Q: What does vdW-DF-cx give for PbSrPBr [R3m] (uniaxial strain ∥ [1$\bar{1}$00]: +0.5%)?
A: The m$_h$* (harmonic average over directions) is 0.718 mₑ.

Q: What does rev-vdW-DF2 give for GeBi$_6$Te$_{10}$ [R$\bar{3}$m] (-1.2% equibiaxial strain in (0001))?
A: The mean atomic volume is 33.5 Å³ per atom.

Q: What does HSE06 give for LaCuOS [P4/nmm]?
A: The calculated band gap is 2.93 eV.
Experiment gives it a band gap of 3.1 eV (ZrCuSiAs type).

Task: estimate the HSE06 result for In$_3$Y$_4$BN$_8$ [P3m1] (under 10 GPa).
Answer: mean atomic volume 14.7 Å³ per atom

Q: What does HSE06 give for SnS [Pm-3m] (remark: doubtful: it includes the strain energy of another functional's geometry)?
A: The E$_{form}$ is -0.04 eV/atom.
As measured, SnS (Pnma) has a formation enthalpy of -110 kJ/mol (298 K, thermochemical tables).

Q: What does M06 give for Ba$_2$SrHgO$_4$ [P2/m]?
A: The calculated band gap is 3.40 eV.

Task: estimate the optB88-vdW result for Sn3Ge7Si2 [Cm].
Answer: mean atomic volume 26.4 Å³ per atom

Task: estimate the HSE06 result for Ba2UP2O10 [C2/m] (+2.25% biaxial strain in the (100) plane).
Answer: calculated minimum direct band gap 4.336 eV, E(ε) − E(0) 3.789 meV atom⁻¹ and mean in-plane stress σ$_∥$ (positive = tensile) 1.617 GPa